formula & symmetry & case & lab value & theory & cell volume per atom [Å3/atom] \\
\hline
monoclinic WAs2 & C2/m & - & - & PET-OMat-S (machine-learned potential) & 17.4 \\
hcp Co & P63/mmc & at 15 GPa & Co (P63/mmc) at ambient pressure: volume 11.07 Å³/atom (diffraction) & PET-OMat-S (machine-learned potential) & 9.6 \\
tetragonal Hg5Se4Te & I-4m2 & ε_[001] = -3%, uniaxial & - & Stillinger-Weber (force field) & 29.0 \\
orthorhombic TaKO3 & Pnma & - & TaKO3 (Pm-3m): volume 12.69 Å³/atom (298 K, diffraction) & r2SCAN meta-GGA & 15.2 \\
V3Re2B & P4132 & - & - & DFT (PBE) & 13.0 \\
rhombohedral OsLiO3 & R-3c & +3% isotropic strain within the (10-10) plane & - & DFT (PBE) & 10.4 \\
orthorhombic MoW3S8 & Pmm2 & +0.8% isotropic strain within the (010) plane & - & GFN1-xTB (tight binding) & 17.4 \\
cubic InLi3 & Fm-3m & - & - & r2SCAN meta-GGA & 18.5 \\
hcp Al & - & - & Al (Fm-3m): volume 16.41 Å³/atom (diffraction) & DFT (PBEsol) & 16.3 \\
YScInN3 & C2/m & at 12 GPa & - & PET-MAD-S 1.6 (machine-learned potential) & 12.2 \\
B20 MnSi & P213 & +0.8% uniaxial strain along [111] & unstrained MnSi (P213): volume 11.82 Å³/atom (diffraction) & DFT-LDA & 11.0 \\
orthorhombic VLiK2S4 & Fddd & -1% isotropic strain within the (001) plane & - & PET-MAD-S 1.6 (machine-learned potential) & 25.4 \\